## trigonal Cd3Mg3S5Te [P3m1]
PET-OMat-S (machine-learned potential) results
remark: without LO-TO splitting
highest phonon wavenumber at q = 0 (without LO–TO splitting): 368 cm^-1

## trigonal VWN2 [P-3m1]
DFT-LDA results
lowest q = 0 optical phonon frequency ν_opt (minus sign if imaginary): 215.4 cm^-1

## trigonal MgZn2Se3 [P3m1]
PBE+D3(BJ) results
computed smallest direct gap: 1.411 eV

## NiTiO3 [R3c], -2% biaxial strain in the (0001) plane
DFT (PBE) results
maximum atom-resolved spin moment: 1.401 Bohr magnetons
strain energy: 7.891 meV atom⁻¹
average in-plane stress (σxx + σyy)/2 (tensile > 0): -5.996 GPa
experiment: unstrained NiTiO3 (R-3): ordered moment = 2.25 μB (for Ni)

## rhombohedral Hf2Zr2SnO10 [R-3m]
MACE-MPA-0 (machine-learned potential) results
compression modulus: 242 GPa

## orthorhombic ScInN2 [Pmm2], -0.75% isotropic strain within the (001) plane
MACE-MPA-0 (machine-learned potential) results
strain energy: 1.637 meV atom⁻¹
average in-plane stress (σxx + σyy)/2 (tensile > 0): -2.903 GPa

## cubic NaBaCeAsO6 [F-43m], -4.5% isotropic strain within the (001) plane
PET-OMat-S (machine-learned potential) results
strain energy: 57.90 meV atom⁻¹
average in-plane stress (σxx + σyy)/2 (tensile > 0): -16.19 GPa

## orthorhombic WMo [Cmmm], uniaxially strained by +0.5% along [001]
EAM (force field) results
lowest q = 0 optical phonon frequency ν_opt (minus sign if imaginary): 147.9 cm^-1

## monoclinic BaNi2GeAs [C2/m], uniaxially strained by -1% along [010]
DFT (PBEsol) results
longest Ba bond length in the first coordination shell: 3.852 Å
average transverse strain: 0.328 %

## W3MoS8 [Imm2], +1% uniaxial strain along [100]
PBE+D3(BJ) results
longest W bond length in the first coordination shell: 2.412 Å
average transverse strain: -0.173 %

## cubic CoFe [Pm-3m], uniaxially strained by +1% along [111]
DFT (PBEsol) results
total magnetic moment per atom: 2.22 μB/atom
experiment: unstrained CoFe (Pm-3m): saturation moment per atom = 2.5 μB (0 K)

## hexagonal Hf2S [P63/mmc], -0.5% isotropic strain within the (11-20) plane
PET-OMat-S (machine-learned potential) results
volume per atom: 19.4 Å^3/atom